Simulation summary

MoPt2-type VPt2 (space group Immm, no. 71)
functional: r²SCAN+SOC
V/N: 14.4 A^3/atom
observed: volume 14.39 Å³/atom (diffraction)

barium monoxide (BaO) (space group P6_3mc, no. 186)
functional: LDA
softest optical mode frequency at q = 0 (negative if unstable): 42.28 cm-1

In4Ga2AsP3Sb2 (space group P1, no. 1)
functional: PET-OMAD-S (machine-learned potential)
Voigt–Reuss–Hill shear modulus: 26.08 GPa
VRH-averaged elastic modulus E: 67.76 GPa
highest Γ-point phonon frequency of the simulation cell: 339.6 cm-1
ΔE_mix vs. Cm In2GaAs2Sb and Cm In2GaP2Sb: -1.338 meV/atom
Poisson's ratio (Voigt–Reuss–Hill average): 0.299
estimated Vickers hardness (empirical correlation): 3.938 GPa

RbScTe2 (space group P6_3/mmc, no. 194), +1.6% biaxial strain in (0001), no Poisson relaxation
functional: PBEsol
εs: 16.5

MnTe5 (space group P2/m)
functional: HSE06
magnetization M: 0.00 Bohr magnetons per atom

In3GaP2Sb2 (space group R3m), +3.6% biaxial strain in the (0001) plane, other dimensions held
functional: HSE06
average DOS within approximately ±0.2 eV of the Fermi level: 0.022 states/eV per atom
E(ε) − E(0): 29.11 meV/atom
avg. in-plane stress (+ = tension): 4.152 GPa

La3Tl3S3Te2Se (space group Cm)
functional: HSE06
highest Γ-point phonon frequency of the simulation cell: 224.2 cm-1
ΔE_mix vs. R3m LaTlSSe and R3m LaTlSTe: 1.760 meV/atom

27R-silicon carbide, uniaxial strain ∥ [0001]: -2%
functional: Tersoff (force field)
V/N: 10.2 A^3/atom
observed: unstrained SiC (27-layer polytype, R3m): volume 10.34 Å³/atom (diffraction)